First-principles data

- Hf₂O₈SiW (P3m1), at 8 GPa: PBEsol unit cell dimension a 5.639 Å, lattice parameter c 10.25 Å, crystal density 4.100 g/cm^3, mean nearest-neighbour (NN) spacing 1.741 Å, minimum first-shell coordination distance d_min of W 1.817 Å, maximum first-shell W–neighbour separation r_max 1.837 Å
- NbS₄W (P6̄m2), +1.6% biaxial strain in the (0001) plane: rev-vdW-DF2 unit cell dimension a 3.295 Å, lattice parameter c 12.18 Å, crystal density 5.873 g/cm^3, mean nearest-neighbour (NN) spacing 2.457 Å, minimum first-shell coordination distance d_min of W 2.443 Å, maximum first-shell W–neighbour separation r_max 2.443 Å
- Ni2Ga (P63/mmc): PBE unit cell dimension a 4.053 Å, lattice parameter c 5.036 Å, crystal density 8.674 g/cm^3, mean nearest-neighbour (NN) spacing 2.399 Å [experiment: a = 3.99, c = 4.97 Å (B8)]
- Mn₃O₈Ru (Pm), +1.6% uniaxial strain along [100]: PBE (remark: not the ground state; doubtful) unit cell dimension a 4.811 Å, unit cell dimension b 2.898 Å, lattice parameter c 9.256 Å, crystal density 5.068 g/cm^3, mean nearest-neighbour (NN) spacing 1.910 Å, minimum first-shell coordination distance d_min of Ru 1.945 Å
- Li₂NbNi₃O₈ (P6₃mc), -4.5% biaxial strain in the (0001) plane: PBE unit cell dimension a 5.558 Å, lattice parameter c 9.930 Å, crystal density 5.136 g/cm^3, mean nearest-neighbour (NN) spacing 1.856 Å, minimum first-shell coordination distance d_min of Ni 1.845 Å, maximum first-shell Ni–neighbour separation r_max 2.025 Å
- AgInTe₂ (P4̄m2), at 1 GPa: PBE unit cell dimension a 4.554 Å, lattice parameter c 6.533 Å, crystal density 5.858 g/cm^3, mean nearest-neighbour (NN) spacing 2.785 Å, minimum first-shell coordination distance d_min of In 2.838 Å, maximum first-shell In–neighbour separation r_max 2.838 Å [experiment: AgInTe2 (chalcopyrite, I-42d) at ambient pressure: density 6.12 g/cm³ (X-ray)]
- Co₂O₄PdPt (C2/m), +3% uniaxial strain along [001]: PBE unit cell dimension a 11.97 Å, unit cell dimension b 2.834 Å, lattice parameter c 5.093 Å, crystal density 9.381 g/cm^3, mean nearest-neighbour (NN) spacing 1.937 Å, minimum first-shell coordination distance d_min of Pt 2.001 Å
- zinc-blende SZn (F4̄3m), at 3 GPa: PBE unit cell dimension a 5.376 Å, crystal density 4.165 g/cm^3, mean nearest-neighbour (NN) spacing 2.328 Å [experiment: SZn (sphalerite, F-43m) at ambient pressure: density 4.088 g/cm³ (at STP); SZn (β, F-43m) at ambient pressure: a = 5.42 Å]
- F₉MgNi₂Rb₃ (P6₃/mmc): PBE+U unit cell dimension a 5.916 Å, lattice parameter c 14.48 Å
- TbMn6Sn6 (P6/mmm): PBE unit cell dimension a 5.455 Å, lattice parameter c 8.989 Å [experiment: a = 5.53, c = 9.02 Å (295 K, powder X-ray diffraction)]
- CaFeNbO5 (Cc): PBE+U unit cell dimension a 6.889 Å, unit cell dimension b 9.231 Å, lattice parameter c 7.680 Å, interaxial angle β in the conventional cell 115.1 degrees
- ordered Mg₀.₅Cd₀.₅WO₄ (P2), +3.6% uniaxial strain along [001]: r2SCAN unit cell dimension a 4.803 Å, unit cell dimension b 5.742 Å, lattice parameter c 5.213 Å, crystal density 7.308 g/cm^3, mean nearest-neighbour (NN) spacing 1.905 Å, average strain perpendicular to the loading direction -1.167 %